First-principles data

We ran r²SCAN on Al2V3Mo2 (space group C2/m) (on the lattice of Hf2V3Mo2) and found that its mean distance to the closest neighbouring atom is 2.666 angstrom and its average Al-site bond length (14 nearest neighbors) is 2.935 angstrom.
We ran SevenNet-0 (machine-learned potential) on CoNi2In3 (space group No. 123) (remark: without LO-TO splitting) and found that its ω_max(Γ) is 170 1/cm.
We ran DD-RSH-CAM on Gd2CN2O2 (space group No. 164) and found that its calculated bandgap energy is 5.83 eV.
We ran r²SCAN on TiPt2Al4 (space group No. 166) and found that its volume is 15.7 Å3/atom.
When CsNaVF2Br4 (space group No. 119) is calculated with SevenNet-0 (machine-learned potential) (remark: without LO-TO splitting), the ω_max(Γ) is 634 1/cm.
We ran r²SCAN on Li2ReSe3 (space group No. 167) and found that its volume is 17.0 Å3/atom.
When TiAl3Cu12 (space group No. 42) is calculated with r²SCAN, the DOS within ~0.4 eV of EF is 0.294 states/eV per atom.
We ran HSE12s on Ca2LaAuSe4 (space group Cmmm) and found that its calculated smallest valence-to-conduction band gap at the same k-point is 2.323 eV.
We ran vdW-DF on Au3NbSe3Te (space group R3m) and found that its volume is 32.2 Å3/atom.
In the lab, unstrained Ga2S3 (Cc) shows a volume of 21.34 Å³/atom (294 K, diffraction). When Ga2S3 (space group No. 109) (uniaxially strained by +2% along [001]) is calculated with PET-OMat-S+D3(BJ) (machine-learned potential), the volume is 24.3 Å3/atom.
We ran MS-PBEl on RhPd3 (space group C2/m) (remark: doubtful: it includes the strain energy of another functional's geometry) and found that its ΔE relative to Pmmn is -61.76 meV atom⁻¹.
We ran GGA-PBEsol on K2HgSiTe4 (space group No. 121) (uniaxially strained by +0.75% along [001]) and found that its volume is 32.2 Å3/atom.